Computed values

Within r2SCAN+rVV10, Tl$_{2}$BaTe$_{2}$ [R$\bar{3}$m] is found to have a shear modulus of 14 GPa and a Young's modulus of 35 GPa.

Within DFT (r2SCAN), HfTi$_{2}$C [Cmmm] is found to have a net moment of 0.0 μB/atom.

yttrium hexaboride [Pm$\bar{3}$m] was studied in DFT (r2SCAN), where its density equals 3.73 g/cm³, its energy above competing phases equals 15 meV/atom and its states at Fermi level equals 0.11 per eV per atom. Measurements on YB6 (Pm-3m) find a density of 3.72 g/cm³ (288 K).

HfZr$_{4}$C$_{5}$ [I4/m] was studied in DFT (r2SCAN), where its volume equals 13 Å³/atom.

Within DFT (r2SCAN), a (112)-oriented KC$_{2}$O$_{2}$N$_{5}$ surface [P$\bar{1}$] is found to have an ionization energy of 6.0 eV.

LiNbO3-type ZnSnO3 [R3c] was studied in PBEsol, for one domain at 0 K, where its size of the longitudinal piezoelectric coefficient d along c equals 0.5 pC/N.

pyroxene SrCoGe$_{2}$O$_{6}$ was studied in r2SCAN+U, where its calculated least direct gap equals 2.77 eV.

Cu$_{5}$Ge [R32] was studied in DFT-PBEsol, where its volume equals 12 Å³/atom.

Within DFT (r2SCAN), iron(III) niobate [C2/m] is found to have a density of 4.62 g/cm³, an energy above competing phases of -4 meV/atom and a cohesive energy of 6.14 eV/atom.

Within DFT (r2SCAN), the (11$\bar{2}$0) surface of rhombohedral alite (tricalcium silicate) is found to have a surface energy of 1.4 J/m2.

CoSbTe [P2/m] was studied in r2SCAN+rVV10, where its energy of formation equals -0.2 eV/atom.

a (20$\bar{2}$5)-oriented Mn$_{6}$Fe$_{7}$ surface [R$\bar{3}$m] was studied in DFT (r2SCAN), where its work function equals 4.0 eV.

Within DFT (r2SCAN), SrAu$_{3}$Al$_{4}$ [P4/mmm] is found to have a shear modulus of 37 GPa and a Young's modulus of 97 GPa.

a (10$\bar{1}$1)-oriented UIr$_{3}$B$_{2}$ surface [P6/mmm] was studied in DFT (r2SCAN), where its work function equals 4.1 eV.

Within r2SCAN+rVV10, a (111)-oriented Ba$_{3}$O$_{2}$ surface [I4$_{1}$md] (remark: perhaps lowered by a distortion) is found to have a surface energy of 0.4 J/m2.

Within r2SCAN+rVV10, Ba$_{4}$P$_{2}$O [Cmce] is found to have a volume of 31 Å³/atom.

Within DFT (r2SCAN), AlSiSe$_{3}$ [R$\bar{3}$] is found to have an electronic permittivity by r2SCAN of 6.57.

Within Boltzmann equation in r2SCAN, NaCa$_{3}$RuO$_{6}$ [R$\bar{3}$c] is found to have a share of the lattice thermal conductivity that is tunnelling between modes at 300 K by the Boltzmann equation in r2SCAN of 11.00 % and a mean width of the phonons, as a share of their frequency, at 300 K by the Boltzmann equation in r2SCAN of 2.00 %.

Within DFT (r2SCAN), a (221)-oriented σ-Ta$_{2}$Al surface [P4$_{2}$/mnm] is found to have a surface energy of 2.6 J/m2.

Within an optimally tuned hybrid (PBE-based, with a spin-orbit correction), MgHgSe$_{2}$ [I$\bar{4}$2d] is found to have a calculated excess of the least direct gap over the band gap, by the optimally tuned hybrid of 0.00 eV.

AlTaO4 [C2/m] (temperature: 300) was studied in DFT (r2SCAN), where its lattice thermal conductivity along c at 300 K by the Boltzmann equation in r2SCAN equals 14.76 W/(m K). When it is measured, the thermal conductivity is 3.9 W/(m K) (polycrystal, 94.5% dense, 298 K, laser flash with DSC heat capacity).

Within DD-RSH-CAM with spin-orbit coupling, t-hafnium oxide is found to have a calculated excess of the least direct gap over the band gap by DD-RSH-CAM of 0.07 eV.

TaSbO$_{4}$ [Pnna] was studied in hybrid DFT (HSE06), where its calculated least direct gap equals 4.16 eV, its density equals 7.41 g/cm³ and its energy above competing phases equals -25 meV/atom. Experimentally, TaSbO4 (stibiotantalite, Pna21) has a density of 7.46 g/cm³. Experimentally, TaSbO4 (Pna21) has a band gap of 3.7 eV (powder, diffuse reflectance).

Fe$_{5}$Ir [Cmmm] (compare: elements) was studied in BEEF-vdW, where its formation energy in BEEF-vdW equals -0.068 eV per atom and its spread of the formation energy over BEEF-vdW's ensemble equals 0.040 eV per atom.